Q: What does r2SCAN+U give for rhombohedral Na₂OsVO₆ (sodium osmium vanadium oxide) [R3, no. 146]?
A: The crystallographic density Dx is 5.36 g cm⁻³ and the E_hull (compound itself excluded from the hull) is 79 meV atom⁻¹.

Task: estimate the HSE06 result for orthorhombic K₂CoVO₄(OH) [Ama2, no. 40].
Answer: Eg (HSE06) 4.03 eV

Task: estimate the r2SCAN result for tetragonal BaSnF₄ (barium tetrafluorostannate) [P4/nmm, no. 129].
Answer: crystallographic density Dx 5.28 g cm⁻³, E_hull (compound itself excluded from the hull) -26 meV atom⁻¹ and cohesive energy 4.81 eV per atom
Experimentally, BaSnF4 (P4/nmm) has a density of 5.15 g/cm³ (tetragonal, X-ray density).

Q: What does HSEsol give for tetragonal LiSrSeF [P4/nmm, no. 129]?
A: The net spin moment is 0.00 μ_B/atom.

Task: estimate the r2SCAN+U result for rhombohedral CeCoF₆ (cerium cobalt fluoride) [R3̄, no. 148] (remark: the magnetic order is undecided).
Answer: net spin moment 0.00 μ_B/atom

Task: estimate the a learned potential, on a structure that the potential relaxed and DFT didn't result for tetragonal KFeI₄ (potassium iron iodide) [P4/nbm, no. 125].
Answer: V_MLIP (MLIP-relaxed geometry, not DFT-relaxed) 41.19 A^3/atom, MLIP formation energy (MLIP-relaxed structure, no DFT relaxation) -0.770 eV per atom and energy relative to competing phases from a machine-learning potential, on a geometry optimized with the potential but not with DFT 20 meV atom⁻¹

Q: What does HSE06 give for orthorhombic K₂AuSb (potassium gold antimonide) [Cmcm, no. 63]?
A: The theoretical smallest direct gap is 1.58 eV, the crystallographic density Dx is 4.76 g cm⁻³ and the E_hull (compound itself excluded from the hull) is -45 meV atom⁻¹.

Q: What does r2SCAN+U give for orthorhombic FeAlN₂F₆ [Ima2, no. 46]?
A: The net spin moment is 0.00 μ_B/atom.

Q: What does r2SCAN+D4 give for monoclinic (H₃O)H₃SCl₂ [Pm, no. 6]?
A: The E_hull (compound itself excluded from the hull) is 13 meV atom⁻¹.

Task: estimate the r2SCAN result for orthorhombic K₂PdAs₂ (potassium palladium arsenide) [Cmcm, no. 63].
Answer: crystallographic density Dx 3.94 g cm⁻³, E_hull (compound itself excluded from the hull) -75 meV atom⁻¹ and cohesive energy 2.94 eV per atom

Q: What does r2SCAN+U give for MnMo2O6 [P42/mnm]?
A: The crystallographic density Dx is 5.54 g cm⁻³, the E_hull (compound itself excluded from the hull) is 31 meV atom⁻¹ and the Fermi-level density of states is 0.05 per eV per atom.

Task: estimate the r2SCAN result for tetragonal CuNiF₄ (copper nickel fluoride) [P4̄2₁m, no. 113].
Answer: crystallographic density Dx 4.97 g cm⁻³, E_hull (compound itself excluded from the hull) 18 meV atom⁻¹ and cohesive energy 4.04 eV per atom

Q: What does r2SCAN give for hexagonal Co₃InGe₂ (cobalt indium germanide) [P6/mmm, no. 191]?
A: The net spin moment is 0.00 μ_B/atom.

Task: estimate the r2SCAN result for tetragonal Rb₂NaLiO₂ (rubidium sodium lithium oxide) [P4/nmm, no. 129].
Answer: volume 16.5 A^3/atom

Q: What does r2SCAN give for hexagonal Na₄Te₂(CO₃) [P6̄m2, no. 187]?
A: The formation energy per atom is -1.43 eV per atom.

Task: estimate the PBE result for tetragonal CsBF₄ (cesium tetrafluoroborate) [P4/nmm, no. 129].
Answer: volume 18.4 A^3/atom
Experimentally, CsBF4 (Pnma) has a volume of 18.12 Å³/atom (diffraction).